Computed values

TiFe6Ge6 [P6/mmm]
functional: r2SCAN meta-GGA
cell volume per atom: 13.6 Å³/atom
measured: volume 13.37 Å³/atom (diffraction)

cubic PdSi2 [#225]
functional: r2SCAN meta-GGA
cell volume per atom: 16.0 Å³/atom

triclinic Fe9O10 [#2]
functional: HSE06 hybrid DFT
cell volume per atom: 10.3 Å³/atom

rhombohedral NiAsO3 [#146]
functional: r2SCAN+U
cell volume per atom: 10.3 Å³/atom

monoclinic Ag3Zr2F14 [#12]
functional: r2SCAN meta-GGA
cell volume per atom: 15.2 Å³/atom

orthorhombic NaInTe2 [#72]
functional: HSE06 hybrid DFT
cell volume per atom: 32.1 Å³/atom
measured: NaInTe2 (I4/mcm): volume 31.53 Å³/atom (diffraction)

cubic Li2AgSb [#216]
functional: r2SCAN meta-GGA
cell volume per atom: 18.1 Å³/atom
measured: volume 17.83 Å³/atom (diffraction)

Ag2CuPO4 [P1]
functional: r2SCAN meta-GGA
cell volume per atom: 12.7 Å³/atom

tetragonal Fe4CoGa [#123]
functional: r2SCAN meta-GGA
cell volume per atom: 11.9 Å³/atom

ZnGaAsS [Pmn21]
functional: r2SCAN+rVV10
cell volume per atom: 20.9 Å³/atom

tetragonal NbAuAl2 [#123]
functional: r2SCAN meta-GGA
cell volume per atom: 16.3 Å³/atom

monoclinic Ca2GaSbN4 [#4]
functional: r2SCAN meta-GGA
cell volume per atom: 14.3 Å³/atom

tetragonal Rh5AuGa4 [#123]
functional: r2SCAN meta-GGA
cell volume per atom: 14.0 Å³/atom

trigonal NiAgBi2 [#164]
functional: r2SCAN+rVV10
cell volume per atom: 22.1 Å³/atom

tetragonal MnGaGe [#129]
functional: r2SCAN meta-GGA
cell volume per atom: 16.2 Å³/atom

orthorhombic ErHf2Sn [#63]
functional: r2SCAN meta-GGA
cell volume per atom: 23.3 Å³/atom